titanium dioxide(B) (space group No. 12) / GGA-PBEsol / volume 11.8 Å³/atom; vs experimental value: TiO2 (P42/mnm): volume 10.40 Å³/atom (diffraction)
CuCoMnNi (space group No. 99) / GGA-PBE / volume 11.4 Å³/atom
Ba2ZrTiO6 (space group No. 225) / LDA+U / volume 13.3 Å³/atom
ordered Si0.5Ge0.2Sn0.3 (space group No. 8) / GGA-PBEsol / volume 24.2 Å³/atom
ordered Hf0.5Ti0.5N (space group No. 123) / rev-vdW-DF2 / volume 10.6 Å³/atom
zinc-blende indium antimonide / GGA-PBE / volume 36.6 Å³/atom; vs experimental value: volume 33.85 Å³/atom (diffraction)
AlAs (space group Cmc21) / DFT-LDA (remark: doubtful) / volume 22.4 Å³/atom; vs experimental value: AlAs (F-43m): volume 22.67 Å³/atom (diffraction)
zinc indium telluride (ZnIn2Te4) (space group No. 121) / PET-OMat-S (machine-learned potential) / volume 35.4 Å³/atom
Mg3ZnCd2O6 (space group No. 6) / BLYP / volume 14.1 Å³/atom
AlInGaPSb2 (space group No. 20) / GGA-PBEsol / volume 27.4 Å³/atom
Sc2AlB5N8 (space group No. 8) / r²SCAN / volume 8.9 Å³/atom
BaAgBi (space group No. 194) / r²SCAN / volume 33.5 Å³/atom; vs experimental value: volume 32.17 Å³/atom (293 K, diffraction)